Calculated properties

Crystal	Symmetry	System	Theory	Remark	Result	experiment
silver thioaluminate	P3m1	+2% [1-100] uniaxial strain	PBE	-	average electron effective mass 0.38 m_e	-
Zn2SeTe	Pmn21	Pm order with 50% unlike pairs	HSE06@PBE	-	calculated electronic band gap 1.74 eV	ZnSe0.5Te0.5 (alloy, F-43m): band gap = 2.12 eV
LaNi3B2	P6/mmm	-	MACE-MPA-0 (machine-learned potential)	-	frequency of the lowest Γ-point optical mode (negative values denote imaginary frequencies) 113.1 cm⁻¹	-
ordered PbTe0.25Se0.75	Pm-3m	-3.6% [111] uniaxial strain	optB86b-vdW	-	mean atomic volume 30.2 Å³ per atom	-
Fe3RhN	Pm-3m	-0.8% biaxial strain parallel to (111)	LDA	-	calculated electronic band gap 0.00 eV	-
ordered HfS0.5Se1.5	P3m1	-	LDA	doubtful: it includes the strain energy of another functional's geometry	formation energy per atom -1.49 eV atom⁻¹	-
PbFCl-type lanthanum sulfofluoride	-	-	PBEsol	-	lattice constant a 4.001 Å; length of lattice vector c 6.898 Å; density 5.712 g cm⁻³; average nearest-neighbor distance 2.668 Å	a = 4.01 Å (PbFCl type, X-ray powder diffraction), density = 5.581 g/cm³ (tetragonal PbFCl type, X-ray density)
HfSn3Se8	P-4m2	at a pressure of 4 GPa	PBE+D3(BJ)	-	mean atomic volume 24.2 Å³ per atom	-
ScTiTaO6	P42nm	-	PBE	-	frequency of the lowest Γ-point optical mode (negative values denote imaginary frequencies) -33.11 cm⁻¹; average electronic part of the relative permittivity 6.128; isotropically averaged refractive index n(λ → ∞) 2.475; birefringence Δn (ne − no) 0.149	-
Mg2PBr	P-6m2	-	revTPSS	-	formation energy per atom -0.78 eV atom⁻¹	-
GaAsP2Se6	P21	-	PBEsol	-	reciprocal of the direction-averaged inverse hole effective mass 0.660 m_e	-
NaSr2OsS6	Fm-3m	-	PBEsol	-	mean atomic volume 22.1 Å³ per atom	-
beta-Si3N4	P63/m	-	PBE+D3	-	calculated smallest direct gap 4.517 eV	Si3N4 (cubic spinel, Fd-3m): band gap = 4.8 eV (powder, soft X-ray absorption and emission spectroscopy)
ordered AlP0.75As0.25	R3m	-	GW (G0W0@PBEsol)	-	calculated electronic band gap 2.04 eV	-
V6Ni7Ga16	Fm-3m	-	PBE	-	lattice constant a 11.81 Å	-
anti-CdI2-type disilver monofluoride	-	-	PET-OMat-S (machine-learned potential)	-	mean atomic volume 15.5 Å³ per atom	volume = 14.56 Å³/atom (diffraction)
wurtzite CuCl	P63mc	-2% uniaxial strain along [11-20]	PBE	-	energy relative to the unstrained structure 0.809 meV/atom; uniaxial normal stress (compression negative) -0.561 GPa	-
T2-phase sodium metaniobate	-	-	LDA	-	density 4.732 g cm⁻³; average nearest-neighbor distance 2.062 Å; lattice constant a 5.410 Å; length of lattice vector c 3.930 Å; shortest interatomic distance involving Nb 1.965 Å	a = 5.564, c = 3.943 Å (phase II, tetragonal, 873 K); NaNbO3 (orthorhombic, Pbcm): density = 4.55 g/cm³
aluminum orthotantalate	C2/c	-	HSE03	-	calculated smallest direct gap 4.758 eV	-
YLuZr2O7	Imma	lattice parameters set to LaLuZr2O7 values	r²SCAN0	-	calculated electronic band gap 5.24 eV	-
ordered Ga0.875Al0.125P0.375As0.625	Cm	-1.6% biaxial strain parallel to (001)	GFN1-xTB (tight binding)	-	mean atomic volume 22.7 Å³ per atom	-
ordered SnGe0.5Si1.5N4	Pm	-3% biaxial strain parallel to (001)	PBEsol	-	energy relative to the unstrained structure 18.77 meV/atom; average in-plane normal stress (+ tensile, − compressive) -8.250 GPa	-
In2GaSb3	P3m1	-3% [0001] uniaxial strain	SevenNet-l3i5 (machine-learned potential)	-	mean atomic volume 34.0 Å³ per atom	-
magnesium monoxide	-	+0.8% biaxial strain parallel to (001)	PBE	-	calculated electronic band gap 4.64 eV	unstrained MgO (Fm-3m): band gap = 7.7 eV (direct, optical)